Task: estimate the r²SCAN+SOC result for Bi-site Sb in AsBiZr2 (space group P6_3/mmc) (1 out of 8).
Answer: average DOS within approximately ±0.4 eV of the Fermi level 0.332 states/eV per atom

Task: estimate the r²SCAN result for a neutral Co-on-Rh antisite (next to 2 Co and 10 Rh) in Rh7Co (space group Fm-3m) (32-atom cell) (remark: not the ground state).
Answer: mean radial displacement of the defect's first coordination shell (positive outward) -0.018 Å and maximum atomic displacement in the host lattice 0.042 Å

Q: What does HSE06 give for Sr-site Mg in cubic perovskite strontium metasilicate (1 out of 8)?
A: The computed max. energy gap near EF is 4.984 eV and the computed energy gap between occupied and unoccupied states is 4.984 eV.

Task: estimate the vdW-DF-C09 result for In-site Si in In3Mg4 (space group P6_3/m) (16.7% Si-doped).
Answer: average DOS within approximately ±0.4 eV of the Fermi level 0.419 states/eV per atom

Task: estimate the r²SCAN result for the (001) surface of Au3In2Bi2 (space group C2/m) (5.7 Å film).
Answer: mean NN distance 2.815 Å, z_max − z_min of the slab's atomic positions 4.003 Å and minimum nearest-neighbour distance 2.794 Å

Task: estimate the HSE06 result for a (110) slab of AgPt4 (space group I4/m) (13.3 Å thick film).
Answer: computed E_gap 0.00 eV

Task: estimate the PBEsol result for O8Pb3SrTiV (space group Amm2).
Answer: average DOS within approximately ±0.4 eV of the Fermi level 0.299 states/eV per atom, spin polarization around the Fermi energy 67.73 % and largest local magnetic moment (spin contribution) 0.571 Bohr magnetons

Q: What does PBEsol+DMFT give for Ir4Mn (space group I4/m) (remark: not the ground state)?
A: The largest local d moment surviving at long times in the paramagnet is 2.844 Bohr magnetons and the maximum instantaneous local moment of a d shell is 3.222 Bohr magnetons.

Q: What does PET-OMAD-S (machine-learned potential) give for MgNiO3 (space group R-3)?
A: The minimum optical phonon frequency ω_min at the Γ point (imaginary modes negative) is 260.3 1/cm.

Q: What does r²SCAN give for Ta-site Sn in magnesium tantalate (MgTa2O6) (space group P4_2/mnm) (1 out of 8)?
A: The substitution energy E_sub is 6.82 eV.

Task: estimate the SevenNet-l3i5 (machine-learned potential) result for Cs2H4Pd (space group P4_2/mnm).
Answer: average volume per atom 26.2 Å3/atom

Task: estimate the HSE06 result for Ca substituting for Mg (site 1 of 2) in CsMgH3 (space group R-3m) (16.7% Ca).
Answer: computed max. energy gap near EF 3.410 eV and computed energy gap between occupied and unoccupied states 3.410 eV

Q: What does PBEsol give for a (110) slab of thortveitite-type scandium pyrogermanate (space group C2/m) (5.1 Å thick film)?
A: The valence band maximum below the vacuum level is 7.18 eV.

Task: estimate the HSE06 result for SrCdCr2O8 (space group I-4m2).
Answer: a 7.317 Å, lattice parameter c 6.411 Å, ρ 4.180 g cm⁻³, mean NN distance 1.763 Å and mean interatomic distance between strontium and its 8 nearest neighbouring atoms 2.523 Å

Task: estimate the LDA result for a (100) slab of CdHg2SeTe2 (space group Imm2) (6.8 Å thick film).
Answer: valence band maximum below the vacuum level 5.19 eV

Task: estimate the LDA result for a (010) slab of S2SnSr (space group Cm) (8.8 Å thick film) (remark: doubtful: it includes the strain energy of another functional's geometry).
Answer: surface energy per unit area 0.39 J m⁻²

Q: What does r²SCAN give for AlGa3P2Sb2 (space group C2)?
A: The a is 12.88 Å, the lattice parameter b is 5.809 Å and the lattice parameter c is 5.807 Å.

Task: estimate the PBEsol result for Zn-site Mg (site 2 of 2) in BiPd12Zn3 (space group P4/mmm) (1 out of 6).
Answer: average DOS within approximately ±0.4 eV of the Fermi level 0.771 states/eV per atom

Task: estimate the PBEsol result for a (010) slab of Sb2Sr (space group P2_1/m) (10.8 Å thick film).
Answer: mean NN distance 3.024 Å, z_max − z_min of the slab's atomic positions 9.078 Å and minimum nearest-neighbour distance 2.814 Å

Task: estimate the HISS result for AlGa2N3 (space group P-4m2).
Answer: computed max. energy gap near EF 4.753 eV and computed energy gap between occupied and unoccupied states 4.753 eV
Experiment gives AlGa2N3 (alloy, P63mc) a band gap of 4.09 eV (film, photoluminescence peak).

Task: estimate the HISS result for AgCuS6 (space group C2/m).
Answer: average DOS within approximately ±0.2 eV of the Fermi level 0.252 states/eV per atom

Task: estimate the HSE06 result for Ir-site Cu in IrRh (space group R-3m) (1 out of 16) (remark: doubtful: it includes the strain energy of another functional's geometry).
Answer: substitution energy E_sub 0.17 eV

Q: What does r²SCAN give for Bi-site In in Bi2O10Se3 (space group C2/c) (1 out of 4)?
A: The substitution energy E_sub is -0.37 eV.

Q: What does r²SCAN give for Co-site Cr in CoNa2Se2 (space group Ibam) (1 out of 6) (remark: not the ground state)?
A: The average DOS within approximately ±0.4 eV of the Fermi level is 0.196 states/eV per atom, the spin polarization around the Fermi energy is -20.95 %, the total spin moment ms of the cell is 17 Bohr magnetons and the largest local magnetic moment (spin contribution) is 2.917 Bohr magnetons.

Q: What does r²SCAN+D3(BJ) give for O-site P in rocksalt barium monoxide (1 out of 16)?
A: The substitution energy E_sub is 5.75 eV.

Task: estimate the SevenNet-l3i5 (machine-learned potential) result for Co6Fe5Ga (space group Immm).
Answer: average volume per atom 11.4 Å3/atom

Q: What does HSE06 give for a neutral Sr vacancy (site 2 of 2) in GaO8RuSr4 (space group Cmmm) (28-atom supercell, referenced to the pure elements) (remark: not the ground state; doubtful: it includes the strain energy of another functional's geometry)?
A: The formation enthalpy is 8.76 eV.

Task: estimate the PBEsol result for a neutral Se vacancy (site 2 of 3) in ordered BaSe1.5S0.5 (space group P1) (36-atom supercell, referenced to the pure elements).
Answer: formation enthalpy 0.67 eV

Q: What does r²SCAN give for O8ScTa2Y (space group P2)?
A: The median of the energy distribution of optical transitions is 8.559 eV and the energy relative to the composition-weighted average of YTaO4 and ScTaO4 in their P2/c forms is 20.82 meV per atom.

Task: estimate the r²SCAN result for Pt-site Al in PtY2 (space group Pnma) (1 out of 8).
Answer: average DOS within approximately ±0.4 eV of the Fermi level 0.888 states/eV per atom

Q: What does PBEsol give for Ca2TiGeO6 (space group I4/m) (remark: doubtful: the cell and its end members may not have kept one structure)?
A: The energy relative to the composition-weighted average of CaTiO3 and CaGeO3 in their I4/mcm forms is -23.08 meV per atom.

Task: estimate the HSE06 result for strontium magnesium pyrophosphate (SrMgP2O7) (space group C2).
Answer: computed E_gap 6.94 eV